First-principles data

BiSbSeTe2 in C2/m, C2/m-ordered, unlike-pair fraction 56%
functional: PBE+D3(BJ)
ΔH_f: -0.24 eV per atom

Ti3Ta3Al2C4 in P-3m1
functional: DFT (PBEsol)
volume per atom: 12.7 Å³ per atom

YInAlN3 in P3m1, (0001) biaxial strain, ε = -1%
functional: MACE-MPA-0 (machine-learned potential)
volume per atom: 11.9 Å³ per atom

In2SSe2 in P3m1, at a pressure of 6 GPa
functional: r2SCAN+D4
volume per atom: 22.3 Å³ per atom

Hf6AlSiC4 in P-6m2
functional: r2SCAN+rVV10
average DOS within approximately ±0.4 eV of the Fermi level: 0.243 states/eV per atom

SiGe in Pmma, -3% biaxial strain in the (010) plane
functional: DFT (PBE)
E_strain: 22.29 meV/atom
mean biaxial stress (tension positive): -5.559 GPa

t-zirconium(IV) oxide
functional: PET-OMat-S (machine-learned potential)
volume per atom: 11.6 Å³ per atom
expt.: volume = 11.16 Å³/atom (diffraction)

CaMnSO2 in P4/mmm, at 2 GPa
functional: DFT-LDA
volume per atom: 12.5 Å³ per atom

CaCO3 (calcium carbonate) in Pnma, +2% [001] uniaxial strain
functional: PBE+D4
calculated direct band gap: 4.655 eV

BaSrHfZrO6 in P4/nmm
functional: r2SCAN meta-GGA
calculated direct band gap: 3.946 eV

cubic strontium nickel tungstate in Fm-3m, (111) biaxial strain, ε = -1.6%
functional: MACE-MPA-0 (machine-learned potential)
E_strain: 6.092 meV/atom
mean biaxial stress (tension positive): -4.892 GPa

CrN (chromium(III) nitride) in I4/mmm, -1% [001] uniaxial strain
functional: revPBE
calculated band gap: 0.00 eV

calcite-type AlBO3 in R-3c
functional: DFT (PBEsol)
volume per atom: 8.0 Å³ per atom
expt.: volume = 7.91 Å³/atom (diffraction)

MgZnSi2O6 in R3
functional: DFT (PBEsol)
frequency of the lowest Γ-point optical mode (negative values denote imaginary frequencies): 154.2 cm⁻¹
average high-frequency dielectric constant: 3.490
isotropically averaged refractive index n(λ → ∞): 1.868
birefringence Δn (n_e − n_o): 0.000

SiTe2 (silicon ditelluride) in Ibam
functional: rev-vdW-DF2
frequency of the lowest Γ-point optical mode (negative values denote imaginary frequencies): 47.87 cm⁻¹

Co2InAsO6 in R3
functional: r2SCAN meta-GGA
highest spin moment of any atom: 2.640 Bohr magnetons

Sn3N4 in P31c
functional: DFT (PBE)
remark: doubtful
hole effective mass (harmonic mean over directions): 1.526 mₑ

PbPtS4 in P-3m1
functional: LDA+SOC
average DOS within approximately ±0.2 eV of the Fermi level: 0.212 states/eV per atom

tetragonal YOCl in P4/nmm, +4.5% biaxial strain in the (110) plane
functional: GW (G0W0 from PBE)
calculated band gap: 6.36 eV

Al3P2As in I-4m2
functional: GFN1-xTB (tight binding)
volume per atom: 21.5 Å³ per atom

WTeMoO9 in P3m1, +3% shear strain between [0001] and [1-100]
functional: DFT (PBEsol)
E_strain: 7.087 meV/atom
tangential stress: 5.782 GPa

CsNbWO6 in Imma, +3% biaxial strain in the (100) plane
functional: r2SCANh
calculated band gap: 3.74 eV
expt.: unstrained CsNbWO6 (alloy, Fd-3m): band gap = 3.5 eV (diffuse reflectance)

zircon-type bismuth vanadium tetraoxide, at a pressure of 9 GPa
functional: WC
calculated band gap: 2.10 eV

In2AlSb3 in P3m1
functional: MACE-MPA-0 (machine-learned potential)
C44: 16.01 GPa
polycrystalline Poisson's ratio ν (Hill average): 0.308
Vickers hardness H_V from an empirical formula: 2.836 GPa
speed of sound (longitudinal, polycrystalline): 3.656 km/s
polycrystalline shear wave velocity: 1.925 km/s
Θ_D (elastic): 197.9 K

MgCd5S6 in P31m, +2% uniaxial strain along [0001]
functional: r2SCAN meta-GGA
electron effective mass m*: 0.18 mₑ

KBiTe2 in R-3m, (0001) biaxial strain, ε = +0.8%
functional: DFT (PBE)
strain perpendicular to the (0001) plane: -0.679 %

β-zinc metaphosphate, uniaxial ε_[100] = +2%, ε_⊥ = 0
functional: DFT (PBEsol)
electron effective mass m*: 0.52 mₑ

PtSi (platinum monosilicide) in P4/nmm
functional: PET-OMat-S (machine-learned potential)
volume per atom: 14.9 Å³ per atom
expt.: PtSi (Pnma): volume = 14.95 Å³/atom (diffraction)

GeSi2O6 in C2, +1% [100] uniaxial strain
functional: PET-OMat-S (machine-learned potential)
E_strain: 0.292 meV/atom
applied uniaxial stress (σ > 0 for tension): 0.686 GPa

ZrGeSiO6 in P2
functional: rigid-ion Morse (force field)
remark: without LO-TO splitting
ω_max(Γ): 1073 cm⁻¹

Ta2O5 (ditantalum pentoxide) in Cmmm, +0.75% [010] uniaxial strain
functional: DFT (PBEsol)
remark: doubtful
electron effective mass m*: 0.40 mₑ

SnWO5 in I4mm, at a pressure of 1.5 GPa
functional: r2SCAN meta-GGA
calculated band gap: 2.51 eV